DFT results

According to rigid-ion Morse (force field), Li2SiO3 [Cmc21] (+3.6% uniaxial strain along [010]) has a cell volume per atom of 10.2 Å3/atom. Experimentally, unstrained Li2SiO3 (Cmc21) has a volume of 9.83 Å³/atom (298 K, diffraction). According to PBEsol+U, cubic NaTaO3 [Pm-3m] has a cell volume per atom of 12.3 Å3/atom. When it is measured, the volume is 12.15 Å³/atom (diffraction). According to HISS, TaInCd2O6 [R3, #146] has a cell volume per atom of 12.3 Å3/atom. At the PET-OMAD-S (machine-learned potential) level, Ca2Pt2GaSn3 [Cm] shows a cell volume per atom of 21.4 Å3/atom. At the HSE06 level, MoRh3Al2 [P4/mmm] (+0.75% uniaxial strain along [001]) shows a cell volume per atom of 13.5 Å3/atom. According to rev-vdW-DF2, SbICl6 [P-42_1m, #113] has a cell volume per atom of 33.3 Å3/atom. At the EAM (force field) level, AlPtCoTi [Pmma, #51] (uniaxial [010] strain of -0.75%) shows a cell volume per atom of 14.6 Å3/atom. At the HISS+SOC level, TiZr4ScSi4 [P4/m, #83] shows a cell volume per atom of 18.0 Å3/atom. At the PBEsol level, Pt3ReY2Si4 [P-4m2, #115] (biaxially strained by +4.5% in the (001) plane) shows a cell volume per atom of 17.6 Å3/atom. At the vdW-DF-cx level, N (nitrogen) [P6_3/mmc, #194] shows a cell volume per atom of 21.1 Å3/atom. At the MACE-MPA-0+D3(BJ) (machine-learned potential) level, Sr3Bi2Se6 [R-3m] (+2.4% uniaxial strain along [1-100]) shows a cell volume per atom of 29.6 Å3/atom. At the rVV10 level, C8H18As2O4 [C2/m, #12] (under 2 GPa pressure) shows a cell volume per atom of 9.3 Å3/atom. At the r2SCAN level, cubic perovskite lead hafnate shows a cell volume per atom of 14.0 Å3/atom. Experimentally, PbHfO3 (Pbam) has a volume of 14.10 Å³/atom (100 K, diffraction). At the PBEsol level, ordered V3Te0.5Se0.5 [P3, #143] (under 6 GPa pressure) shows a cell volume per atom of 13.1 Å3/atom. According to r2SCAN, Ir6AgRh [P4/mmm, #123] has a cell volume per atom of 14.4 Å3/atom. At the PET-OMat-S (machine-learned potential) level, MoNb2Al [P4/mmm, #123] shows a cell volume per atom of 17.0 Å3/atom.